Simulation summary

MnFeCo<sub>2</sub>Pt<sub>2</sub>Ni<sub>2</sub> (No. 123), (001) biaxial strain, ε = +2.4% / PBE / lattice constant a 3.867 Å / lattice constant c 13.67 Å / density 11.97 g/cm³ / mean distance to the nearest neighbour 2.519 Å / shortest distance from Mn to its first shell of neighbours 2.528 Å / longest distance from Mn to its first shell of neighbours 2.734 Å
Cd3F2Br4 (I4/mmm) / PBEsol / lattice constant a 7.921 Å / lattice constant c 8.476 Å / density 4.340 g/cm³ / mean distance to the nearest neighbour 2.411 Å / shortest distance from F to its first shell of neighbours 2.119 Å / longest distance from F to its first shell of neighbours 2.119 Å
Na<sub>3</sub>InF<sub>6</sub> (No. 225) / PBEsol / lattice constant a 8.460 Å / density 3.266 g/cm³ / mean distance to the nearest neighbour 2.254 Å / shortest distance from In to its first shell of neighbours 2.054 Å / longest distance from In to its first shell of neighbours 2.054 Å
Li<sub>2</sub>TiGeO<sub>5</sub> (No. 129), at a pressure of 5 GPa / PBEsol / lattice constant a 6.582 Å / lattice constant c 4.241 Å / density 3.875 g/cm³ / mean distance to the nearest neighbour 1.792 Å / shortest distance from Ge to its first shell of neighbours 1.745 Å / longest distance from Ge to its first shell of neighbours 1.745 Å [observed: Li2TiGeO5 (P4/nmm) at ambient pressure: a = 6.611, c = 4.437 Å (X-ray powder diffraction)]
Pb4SnSe5 (I4/mmm), -1.6% uniaxial strain along [001] / PBE / lattice constant a 4.383 Å / lattice constant c 30.45 Å / density 7.621 g/cm³ / mean distance to the nearest neighbour 3.026 Å / shortest distance from Se to its first shell of neighbours 2.990 Å / longest distance from Se to its first shell of neighbours 3.099 Å
EuGe<sub>2</sub> (No. 191), (0001) biaxial strain, ε = +3% / LDA / lattice constant a 4.410 Å / lattice constant c 3.958 Å / density 7.405 g/cm³ / mean distance to the nearest neighbour 2.772 Å / shortest distance from Eu to its first shell of neighbours 3.225 Å / longest distance from Eu to its first shell of neighbours 3.225 Å [observed: unstrained EuGe2 (hexagonal, EuGe2 type, P-3m1): density 6.67 g/cm³ (pycnometry)]
Pb<sub>3</sub>SeO<sub>6</sub> (No. 63), at a pressure of 1.5 GPa / r²SCAN+rVV10 / lattice constant a 10.44 Å / lattice constant b 11.75 Å / lattice constant c 5.838 Å / density 7.385 g/cm³ / mean distance to the nearest neighbour 1.956 Å / shortest distance from Se to its first shell of neighbours 1.636 Å
LaSO (Cmce) / PBEsol / lattice constant a 13.16 Å / lattice constant b 5.869 Å / lattice constant c 5.865 Å / density 5.483 g/cm³ / mean distance to the nearest neighbour 2.282 Å / shortest distance from La to its first shell of neighbours 2.369 Å [observed: a = 13.215, b = 5.943, c = 5.938 Å (diffraction, on the paper's own axes)]